compound & symmetry & system & method & remark & result & experiment \\
\hline
MoW8Ir3Pt3Al9 & #1 & - & PET-OMAD-S (machine-learned potential) & - & K_0 223 GPa & - \\
Nb2Pt3 & C2/m & Au substituting for Pt (next to 8 Nb and 4 Pt), 1 in 21 & DFT (LDA) & - & electronic density of states near the Fermi level (within about 0.4 eV) 0.645 states/eV per atom & - \\
Zr5ZnSb3 & #193 & Cd_Zn center, on 1 of 4 sublattice sites & DFT (PBEsol) & - & electronic density of states near the Fermi level (within about 0.4 eV) 0.527 states/eV per atom & - \\
IrPdZnSn & #119 & (100) surface plane, thickness t = 8.3 Å & hybrid DFT (HSE06) & - & calculated bandgap 0.0 eV & - \\
CoAg3Cu2 & #12 & - & hybrid DFT (HSE06) & doubtful: it includes the strain energy of another functional's geometry & heat of formation 0.1 eV atom⁻¹ & - \\
Ba2Au3SnSb4 & #21 & Y_Ba center, on 1 of 6 sublattice sites & SOGGA11 & doubtful: it includes the strain energy of another functional's geometry & energy of substitution 0.9 eV & - \\
PdAgS4 & #13 & (010) surface plane, thickness t = 7.7 Å & hybrid DFT (HSE06) & - & electron work function 5.5 eV & - \\
Sc2Cu2Zn3 & #12 & Ga_Zn center (12-fold site), on 1 of 12 sublattice sites & PET-OMat-S (machine-learned potential) & - & energy of substitution -0.3 eV & - \\
Ti2Zn5Sn & #55 & Zr_Ti center, on 1 of 8 sublattice sites & PBEsol+DMFT & - & largest persistent d-electron local moment in the paramagnet 0.233 μ_B; largest instantaneous d-shell magnetic moment 1.767 μ_B & - \\
Fe2Al & #141 & (110) surface plane, thickness t = 3.8 Å & r2SCAN+rVV10 & doubtful & electron spin polarization in an energy window around E_F -23.98 % & - \\
ZrSnS3Te & #156 & - & HSE06+D3(BJ) & - & electronic density of states near the Fermi level (within about 0.4 eV) 0.096 states/eV per atom & - \\
BiBr & #2 & Pb_Bi center (site 1 of 4), on 1 of 16 sublattice sites & HSE06+D3(BJ) & - & calculated maximum gap around the Fermi energy 0.505 eV; calculated HOMO-LUMO energy gap ΔE_HL 0.505 eV; cell spin magnetic moment 1 μ_B; highest spin moment of any atom 0.331 μ_B & undoped BiBr (C2/m): band gap 0.22 eV (infrared absorption at room temperature) \\